Simulation summary

Crystal, Space group, System, experiment, Method, Remark, Result
Ge2Au2Te5, "P-3m1, #164", under uniaxial strain of -2.4% in the [1-100] direction, -, rev-vdW-DF2, -, "energy relative to the unstrained cell 2.836 meV/atom; uniaxial stress, positive in tension -1.464 GPa"
hexagonal CdS, -, under uniaxial strain of +3% in the [11-20] direction, "CdS (F-43m): highest zone-centre phonon = 246 cm⁻¹ (film, 4.1 nm, 100 K, in situ resonant Raman)", MACE-MPA-0+D3(BJ) (machine-learned potential), without LO-TO splitting, highest zone-center phonon 289 cm⁻¹